Simulation summary

Formula  Space group  Case  lab value  Method  Remark  Result
wurtzite zinc monosulfide  P6₃mc  -1% uniaxial strain along [0001]  unstrained ZnS (P63mc): bulk modulus = 76.4 GPa (single crystal)  GGA-PBEsol  -  K0 81 GPa
tetragonal ordered Mg₀.₅Hg₀.₅S  P-4m2  -1% biaxial strain in the (001) plane  -  GW (G0W0@PBE)  -  calculated lowest direct band-gap energy E_dir 1.980 eV
TaV2CN2  P3m1  -  -  GGA-PBEsol  -  calculated density 9.528 g/cm3; average nearest-neighbor distance 2.092 angstrom; lattice parameter a 2.830 angstrom; lattice constant c 8.113 angstrom; average distance from the V site to its 6 nearest neighbors 2.082 angstrom
rocksalt scandium(III) nitride  -  +2.25% biaxial strain in the (001) plane  -  SevenNet-l3i5 (machine-learned potential)  -  frequency of the lowest Γ-point optical mode (negative values denote imaginary frequencies) 267.8 cm-1
tetragonal AuHf₂  I4/mmm  -  -  PET-OMAD-S (machine-learned potential)  -  frequency of the lowest Γ-point optical mode (negative values denote imaginary frequencies) 83.53 cm-1
Ruddlesden-Popper distrontium titanate  I4/mmm  -1% uniaxial strain along [001]  Sr2TiO4 (I4/mmm): thermal conductivity = 2.9 W/(m K) (film, 200 nm, along c, 295 K, time-domain thermoreflectance)  PET-MAD-S 1.6 (machine-learned potential)  -  isotropic average of the lattice thermal conductivity tensor at 300 K 5.904 W/(m·K); κ_lat ⊥ c at 300 K 6.624 W/(m·K); phonon thermal conductivity along the c-axis at 300 K 4.463 W/(m·K); orientation-averaged phonon thermal conductivity at 300 K for isotopically pure material 5.923 W/(m·K)
RuMo  P-6m2  -  -  optB88-vdW  -  V/N 15 Å3/atom
ScTiN2  P4/mmm  -  -  GGA-PBE  -  V/N 10 Å3/atom
L12 yttrium trialuminide  -  -  -  r²SCAN  -  V/N 19 Å3/atom
tetragonal Al₂NbTi  I4/mmm  -  -  r²SCAN  -  V/N 16 Å3/atom
rhombohedral InKS₂  R-3m  -  -  GGA-PBEsol  -  Hill shear modulus 25.78 GPa; isotropic Young's modulus in the Voigt–Reuss–Hill (VRH) scheme 65.70 GPa; C11 88.01 GPa; C12 36.69 GPa; C13 27.32 GPa
RuRhAl2  P4/mmm  2 + 2 superlattice  -  revPBE  -  ΔHf -0.9 eV per atom
hexagonal PdAg₂Au  P-6m2  -  -  PET-OMat-S (machine-learned potential)  -  ΔHf -0.1 eV per atom
MgCdTe2  P3m1  -  -  GGA-PBEsol  -  lattice parameter a 4.575 angstrom; lattice constant c 7.463 angstrom; calculated density 4.810 g/cm3; average nearest-neighbor distance 2.796 angstrom
cubic CoZrSb  F-43m  on the lattice of TiCoSb  -  DFT-LDA  -  highest spin moment of any atom 0.000 μ_B
2H-elemental silicon  -  -  highest zone-centre phonon = 516 cm⁻¹ (4-layer polytype, powder, Raman at room temperature)  GGA-PBEsol  without LO-TO splitting  ω_max(Γ) 503 cm-1